Na2ZnSiS2Se2 (No. 42) / r2SCAN / volume per atom: 24 Å^3/atom
ordered Mg0.25Cd0.5Hg0.25S (No. 38) / PBEsol / harmonic mean of the directional hole effective masses: 0.298 m_e / isotropic shear modulus μ (Hill approximation): 17.03 GPa / VRH-averaged elastic modulus E: 46.68 GPa / νH: 0.370 / polycrystalline longitudinal elastic wave velocity vl: 4.091 km/s
BClBrI (No. 11), at 2 GPa / PET-OMat-S+D3(BJ) (machine-learned potential) (remark: without LO-TO splitting) / highest Γ-point phonon frequency: 877 cm⁻¹
Co-Ni-Mn compound CoNi3Mn2 (No. 156) / r2SCAN / lowest optical phonon frequency at Γ (imaginary shown as negative): 61.18 cm⁻¹
ZrSi2C3 (No. 44) / r2SCAN / volume per atom: 12 Å^3/atom
B2PAs (No. 115), -1.5% biaxial strain in the (100) plane / PET-OMat-S (machine-learned potential) / E_strain: 6.577 meV atom⁻¹ / average in-plane stress (σxx + σyy)/2 (tensile > 0): -5.596 GPa
ordered Hg0.5Zn0.5S0.75Te0.25 (No. 156) / PBEsol / volume per atom: 24 Å^3/atom
Nb-W compound NbW3 (No. 71), at 8 GPa / AM05 / volume per atom: 16 Å^3/atom
Sc-Pt-Ag compound Sc4PtAg3 (No. 123) / PET-OMat-S (machine-learned potential) / isotropic shear modulus μ (Hill approximation): 27.30 GPa / VRH-averaged elastic modulus E: 74.10 GPa / stiffness matrix element C11: 109.3 GPa / stiffness matrix element C12: 78.69 GPa / stiffness matrix element C13: 76.65 GPa / stiffness matrix element C33: 98.67 GPa
La2Rh4NiPdB2 (No. 139), +3% uniaxial strain along [001], other dimensions held / MACE-MPA-0 (machine-learned potential) (remark: without LO-TO splitting) / highest Γ-point phonon frequency: 499 cm⁻¹
YAu2Ga2 (I4/mmm) / MS-B86bl / formation energy per atom: -0.7 eV/atom
potassium thallium tantalum oxide KTl2TaO4 (No. 8), -1.5% biaxial strain in the (001) plane, other dimensions held / r2SCAN / E_strain: 1.988 meV atom⁻¹ / average in-plane stress (σxx + σyy)/2 (tensile > 0): -1.038 GPa
Bi2SSe2 (No. 166) / r2SCAN+D3(BJ) / lowest optical phonon frequency at Γ (imaginary shown as negative): 39.03 cm⁻¹
Rb5KO2Te (No. 123) / SevenNet-l3i5 (machine-learned potential) / lowest optical phonon frequency at Γ (imaginary shown as negative): 37.43 cm⁻¹
Ta2NbRu (Fm-3m) / LDA / D(E) averaged from about 0.2 eV below to about 0.2 eV above EF: 0.592 states/eV per atom / mean Fermi speed: 5.049 10⁵ m/s
Ti-In compound Ti3In2 (No. 166) / PET-OMat-S (machine-learned potential) / isotropic shear modulus μ (Hill approximation): 34.59 GPa / VRH-averaged elastic modulus E: 92.55 GPa / stiffness matrix element C11: 168.8 GPa / stiffness matrix element C12: 77.44 GPa / stiffness matrix element C13: 53.53 GPa / stiffness matrix element C33: 153.9 GPa
PbAg2SiS3Se (No. 1) / r2SCAN+SOC / volume per atom: 23 Å^3/atom
Nb2Ta (C2/m), +1.5% uniaxial strain along [100] / MACE-MPA-0 (machine-learned potential) / volume per atom: 18 Å^3/atom
3R-NbSe2 (R3m), -1% biaxial strain in the (0001) plane / LDA / volume per atom: 20 Å^3/atom; vs experiment: unstrained NbSe2 (R3m): volume = 21.62 Å³/atom (diffraction)
Au-Sn compound AuSn (No. 221) / r2SCAN-L / D(E) averaged from about 0.2 eV below to about 0.2 eV above EF: 0.433 states/eV per atom / mean Fermi speed: 12.16 10⁵ m/s
barium hafnium tantalum oxide Ba2HfTaO6 (No. 225) / r2SCAN+rVV10 / D(E) averaged from about 0.2 eV below to about 0.2 eV above EF: 0.201 states/eV per atom
PbPtS3Se (No. 12) / r2SCAN / lowest optical phonon frequency at Γ (imaginary shown as negative): 46.00 cm⁻¹ / direction-averaged lattice contribution to the thermal conductivity at 300 K: 7.701 W m⁻¹ K⁻¹ / orientation-averaged phonon thermal conductivity at 300 K for isotopically pure material: 7.781 W m⁻¹ K⁻¹
Mg-Hf-Ir-Ga compound MgHfIrGa (No. 216) / MS0 / volume per atom: 16 Å^3/atom
aluminum arsenide (AlAs) (No. 136), -3.6% uniaxial strain along [110] / r2SCAN / unit-cell parameter a: 6.815 Å / cell length c: 4.065 Å / theoretical density: 3.590 g/cm^3 / ⟨dNN⟩: 2.434 Å / min. As–1NN distance: 2.425 Å / longest center-to-vertex distance in the As coordination polyhedron: 2.464 Å; vs experiment: unstrained AlAs (zincblende, F-43m): density = 3.717 g/cm³ (300 K)